Simulation summary

β-Si3N4 (space group P63/m), neutral Si vacancy, 28-atom cell | r2SCAN (remark: doubtful) | largest spin moment on one atom 0.689 μB
IrNiGeSi(010) surface (space group Pmc2$_1$), 11.8 Å thick layer | rev-vdW-DF2 (remark: doubtful) | density of states within about 0.2 eV of the Fermi level 0.340 states/eV per atom
corundum-type Rh$_2$O$_3$ | HSE06@PBE | calculated band gap 2.15 eV [lab value: band gap 1.4 eV (I)]
PdNiSi$_2$(001) surface (space group P2$_1$), 13.9 Å thick layer | PBE (remark: doubtful: it includes the strain energy of another functional's geometry) | surface energy 0.56 J/m²
α-Zr | PBEsol | volume 22.5 Å³ per atom [lab value: volume 23.28 Å³/atom (diffraction)]
GaS (space group R-3m), 2D sheet, 1 ML | HSE06 | calculated band gap 3.49 eV [lab value: GaS (3-layer polytype, R-3m): band gap 2.55 eV (film, room-temperature photoluminescence)]
B2 RuAl (space group Pm-3m), vanadium dopant on an Al site, on 1 of 16 sublattice sites | PBEsol | density of states within about 0.4 eV of the Fermi level 0.683 states/eV per atom
ordered In$_{0.5}$Ga$_{0.5}$S$_{0.75}$Se$_{0.25}$ (space group P3m1), $\mathrm{Cl_{S}}$ (site 3 of 3), on 1 of 12 sublattice sites | PBE+D3(BJ) | substitution energy 0.57 eV